Computed values

| formula | symmetry | case | experiment | theory | remark | result |
|---|---|---|---|---|---|---|
| Hf1 O8 Sn2 Zr1 | Cmm2, No. 35 | - | - | MACE-MPA-0+D3(BJ) (machine-learned potential) | - | B0 189 GPa |
| CdZnGa4O8 | F-43m | -1.2% biaxial strain in the (110) plane | - | PBEsol | - | conduction-band effective mass 0.22 m_e |
| MoAl3 | I4/mmm | - | - | EAM (force field) | doubtful: it relaxed to a cell whose proportions differ from the given one's by over 8%; without LO-TO splitting | highest-frequency Γ mode without LO–TO splitting 268 cm-1 |
| B1 hafnium nitride | - | - | volume 11.53 Å³/atom (diffraction) | PW91 | - | atomic volume 12 Å^3/atom |
| NbWS2Se2 | - | sheet, +0.75% biaxial strain in its plane | - | PBE | - | density of states within about 0.2 eV of the Fermi energy 0.522 states/eV per atom; elastic strain energy 0.900 meV/atom; average in-plane stress (tensile positive) 0.681 N/m |
| Br8 Cd1 Na6 | Fm3̄m, No. 225 | - | - | PBEsol | - | ΔEf -1.5 eV/atom |
| C3 N3 Nb5 Ti1 | Cm, No. 8 | - | - | PBE | - | shortest Nb–neighbor distance in the first coordination shell 2.125 Å; distance from Nb to its farthest first-shell neighbor 2.278 Å |
| PdNiGe | P4/nmm | -1.5% biaxial strain in the (001) plane | - | PBEsol | - | strain perpendicular to the (001) plane 1.409 % |